First-principles data

Within HSE06 hybrid DFT, spinel cobalt chromite is found to have a magnetic moment per atom of 0.43 Bohr magnetons per atom. As measured, it has a saturation moment per atom of 0.01143 μB (normal cubic spinel, single crystal, magnetometry).
Within optB88-vdW, VMoO5 (vanadyl molybdate) (P4/n, No. 85) (remark: in its own antiferromagnetic order) is found to have a magnetic moment per atom of 0.00 Bohr magnetons per atom.
Ba2Cu3O4Cl2 (I4/mmm) was studied in r2SCAN meta-GGA, where its magnetic moment per atom equals 0.09 Bohr magnetons per atom.
BaEu2O5Zn (Pnma, No. 62) was studied in DFT (PBE), where its magnetic moment per atom equals 1.33 Bohr magnetons per atom.
Co2Na7O6 (C2/c, No. 15) was studied in DFT (PBE) (remark: in its own antiferromagnetic order), where its magnetic moment per atom equals 0.00 Bohr magnetons per atom.
Zr3Al (Pm-3m) was studied in B3LYP, where its magnetic moment per atom equals 0.00 Bohr magnetons per atom.
CdI2-type vanadium dichloride was studied in vdW-DF-cx (remark: in its own antiferromagnetic order), where its magnetic moment per atom equals 0.00 Bohr magnetons per atom.
Within HSE06+D3, pyrite-type manganese ditelluride (Pa-3, No. 205) (remark: D3 may have made this false; in its own antiferromagnetic order) is found to have a magnetic moment per atom of 0.00 Bohr magnetons per atom.
Ti5Si3 (P63/mcm) was studied in vdW-DF2, where its magnetic moment per atom equals 0.00 Bohr magnetons per atom.
wolframite-type MnMoO4 (P2/c) was studied in r2SCAN0 (remark: in its own antiferromagnetic order), where its magnetic moment per atom equals 0.00 Bohr magnetons per atom.
Fe2Ge3 (P-4c2, No. 116) was studied in DFT (PBE), where its magnetic moment per atom equals 0.00 Bohr magnetons per atom.
Within r2SCAN0, USi3 (Pm-3m) (remark: in its own antiferromagnetic order) is found to have a magnetic moment per atom of 0.00 Bohr magnetons per atom.
VCl3 (R-3) was studied in revPBE (remark: it relaxed far from the starting structure), where its magnetic moment per atom equals 0.50 Bohr magnetons per atom.
Within DFT (PBEsol), Co2GaV (Fm-3m, No. 225) is found to have a magnetic moment per atom of 0.50 Bohr magnetons per atom. As measured, Co2GaV (Fm-3m) has a net moment of 0.5 μB/atom (at 2 K, by magnetometry, on a single crystal).
CuV2S4 (Fd-3m) was studied in AM05 (remark: in its own antiferromagnetic order), where its magnetic moment per atom equals 0.00 Bohr magnetons per atom.
Within PBE+D3, cubic Laves phase Co2Ta is found to have a magnetic moment per atom of 0.20 Bohr magnetons per atom.
AlCu2Mn Heusler alloy (Fm-3m, No. 225) was studied in r2SCAN+D3, where its magnetic moment per atom equals 0.94 Bohr magnetons per atom. In experiments on it, the saturation moment per atom is 0.9 μB (single crystal, 4 K, vibrating sample magnetometer).
OsO2 (osmium dioxide) (P42/mnm, No. 136) was studied in r2SCAN meta-GGA, where its magnetic moment per atom equals 0.00 Bohr magnetons per atom.
tephroite (manganese(II) orthosilicate) was studied in revPBE (remark: in its own antiferromagnetic order), where its magnetic moment per atom equals 0.00 Bohr magnetons per atom.
Within r2SCAN+D4, SmCrO3 (samarium chromite) (Pnma, No. 62) (remark: in its own antiferromagnetic order; 4f moments left out) is found to have a magnetic moment per atom of 0.00 Bohr magnetons per atom.
Within r2SCAN+D4, B20 manganese monosilicide is found to have a magnetic moment per atom of 1.01 Bohr magnetons per atom. Measurements on MnSi (P213) find a saturation moment per atom of 0.2 μB (cubic B20, single crystal, SQUID magnetometry).
Within r2SCANh, BaMnF4 (Cmc21) (remark: in its own antiferromagnetic order) is found to have a magnetic moment per atom of 0.00 Bohr magnetons per atom.
Within HSE06+D3, CoGe3La (I4mm, No. 107) is found to have a magnetic moment per atom of 0.00 Bohr magnetons per atom.
Within HSE06 hybrid DFT, NaFeO2 (Pna21) (remark: in its own antiferromagnetic order) is found to have a magnetic moment per atom of 0.00 Bohr magnetons per atom. Measurements on NaFeO2 (R-3m) find a saturation moment per atom of 1.25 μB (in a saturating field, pulsed-field magnetization to 25 T).